Computed values

Compound  Symmetry  Method  Result  experimental value
Cd1 Pb3 Se4 Sn2 Te2  C2, monoclinic  r2SCAN  density 7.199 g/cm³; mean distance to the nearest neighbour 2.931 Å; lattice constant a 7.612 Å; lattice constant b 12.99 Å; lattice constant c 7.646 Å; β of the conventional cell 109.7 °  -
C2 Mo2 V1  R-3m, rhombohedral  r2SCAN  density 8.038 g/cm³; mean distance to the nearest neighbour 2.095 Å; lattice constant a 2.971 Å; lattice constant c 21.64 Å; mean distance from the Mo site to its 3 nearest neighbours 2.095 Å  -
Ga3 La1 Pd2  P6/mmm, hexagonal  r2SCAN  density 8.467 g/cm³; mean distance to the nearest neighbour 2.742 Å; lattice constant a 5.431 Å; lattice constant c 4.307 Å; mean distance from the Pd site to its 6 nearest neighbours 2.664 Å  a = 5.444, c = 4.276 Å (diffraction)
CuAg2Ni3O6  C2/m  PBEsol  density 7.561 g/cm³; mean distance to the nearest neighbour 2.006 Å; lattice constant a 5.041 Å; lattice constant b 8.560 Å; lattice constant c 5.923 Å; β of the conventional cell 108.7 °  -
C1 Hf2 V1  P6_3/mmc, hexagonal  r2SCAN  density 10.85 g/cm³; mean distance to the nearest neighbour 2.441 Å; lattice constant a 3.215 Å; lattice constant c 14.36 Å; mean distance from the Hf site to its 3 nearest neighbours 2.277 Å  -
Cu4 Si1  Cmmm, orthorhombic  r2SCAN  density 7.306 g/cm³; mean distance to the nearest neighbour 2.346 Å; lattice constant a 3.893 Å; lattice constant b 8.403 Å; lattice constant c 3.922 Å; mean distance from the Cu site to its 2 nearest neighbours 2.347 Å  Cu4 Si1 (phase not stated): density = 7.53 g/cm³
BaSr5Mg2Ag4  I4/mmm  r2SCAN  density 4.468 g/cm³; mean distance to the nearest neighbour 3.422 Å; lattice constant a 5.634 Å; lattice constant c 24.72 Å; mean distance from Ba to its 13 nearest neighbours 3.676 Å; mean distance from Sr to its 13 nearest neighbours 3.673 Å  -
F6 Fr1 Pt1  R-3m, rhombohedral  PBEsol  density 5.715 g/cm³; mean distance to the nearest neighbour 2.074 Å; mean distance from F to its nearest neighbour 1.900 Å  -
Au3 Sr1  R-3m, rhombohedral  r2SCAN  density 11.67 g/cm³; mean distance to the nearest neighbour 2.887 Å; lattice constant a 4.693 Å; lattice constant c 15.19 Å; mean distance from the Au site to its 6 nearest neighbours 2.861 Å  -
Nb1 Ni4 Pt1  F-43m, cubic  r2SCAN  density 11.93 g/cm³; mean distance to the nearest neighbour 2.476 Å; lattice constant a 6.628 Å; mean distance from the Ni site to its 6 nearest neighbours 2.343 Å  -
Br3 Cd1 Cl2 I1 Ir1 Rb1  P1, triclinic  HSE06  density 4.420 g/cm³; mean distance to the nearest neighbour 2.569 Å; lattice constant a 6.709 Å; lattice constant b 6.924 Å; lattice constant c 7.735 Å; mean distance from Br to its 2 nearest neighbours 2.642 Å  -
SbAs2P9  P1  rVV10  density 3.484 g/cm³; mean distance to the nearest neighbour 2.336 Å; lattice constant a 5.739 Å; lattice constant b 6.721 Å; lattice constant c 7.128 Å; mean distance from As to its 3 nearest neighbours 2.444 Å  -
WNb2Al9  Fmmm  r2SCAN  density 5.493 g/cm³; mean distance to the nearest neighbour 2.690 Å; lattice constant a 5.402 Å; lattice constant b 8.463 Å; lattice constant c 16.20 Å; mean distance from the W site to its 12 nearest neighbours 2.796 Å  -
cobalt metal (Co)  Pm-3n, cubic  r2SCAN  density 8.960 g/cm³; mean distance to the nearest neighbour 2.284 Å; lattice constant a 4.437 Å; mean distance from the Co site to its first shell of neighbours 2.557 Å  Co (α, hcp, P63/mmc): density = 8.9 g/cm³ (293 K)
SrCaRuH6  F-43m  r2SCAN  density 3.846 g/cm³; mean distance to the nearest neighbour 1.913 Å; lattice constant a 7.402 Å; mean distance from Sr to its 12 nearest neighbours 2.621 Å; mean distance from Ca to its 12 nearest neighbours 2.621 Å  -
Bi1 Cu1 Sn1  P6_3mc, hexagonal  r2SCAN  density 8.736 g/cm³; mean distance to the nearest neighbour 2.711 Å; lattice constant a 4.341 Å; lattice constant c 9.113 Å; mean distance from the Sn site to its 3 nearest neighbours 2.655 Å  -